Computed values

ordered Al0.25In0.25Ga0.5Sb0.75As0.25 (Pm) by r2SCAN => energy of mixing from AlInGa2Sb4 and AlInGa2As4 in the Pm structure 36.39 meV/atom
rock-salt LaS (Fm-3m), (001) surface, 14.5 Å film by PBEsol => surface energy 0.66 J/m2
MoTaN2(11-20) (P3m1), 7.7 Å thick by r2SCAN (remark: doubtful: it includes the strain energy of another functional's geometry) => surface energy 1.14 J/m2
MgK2Cl4(1 0 0) (I4/mmm), 12.3 Å thick by HSE06@PBE => calculated smallest direct gap 6.090 eV
BaGe5 (Imma) by PBEsol => volume 22.7 Å³/atom; vs experimental value: volume 23.24 Å³/atom (293 K, diffraction)
ilmenite-type NbLiO3(0001), 4.7 Å thick by PBEsol => electron affinity 2.56 eV; vs experimental value: NbLiO3 (R3c): electron affinity 1.5 eV
InAl2P3 (P3m1), (11-20) surface, 6.0 Å film by HSE06@PBE => calculated smallest direct gap 1.380 eV
W3Se4S2, sheet by LDA => highest zone-centre vibration of the computed cell 400.9 cm⁻¹
HfMgO3 (I4/mcm) by SevenNet-0 (machine-learned potential) => volume 12.5 Å³/atom
Hf2Si(1 0 1) (I4/mcm), 14.0 Å thick by WC => density of states within about 0.2 eV of the Fermi level 0.563 states/eV per atom
PdPtFe2(1 1 0) (Pmmm), 6.5 Å thick by PBE => net moment 1.72 μB/atom
AuAgK4Sb2 (C2/m) by PBEsol (remark: doubtful: it includes the strain energy of another functional's geometry) => energy of mixing from K2AuSb and K2AgSb in the Cmcm structure -1.931 meV/atom
wurtzite InSb(11-20), 9.2 Å thick by SCAN => electron affinity 3.82 eV; vs experimental value: InSb (phase not stated): electron affinity 4.59 eV (77 K)
wurtzite BP(11-20), 7.9 Å thick by r2SCAN => ionization energy 5.85 eV
beta-GaCo, Cu on the Ga site (Cu_Ga), substitution level 1/16 by r2SCAN+rVV10 => density of states within about 0.4 eV of the Fermi level 0.500 states/eV per atom
In2BiTe3 (P-3m1), (10-10) surface, 15.3 Å film by MACE-MPA-0 (machine-learned potential) => surface energy 0.21 J/m2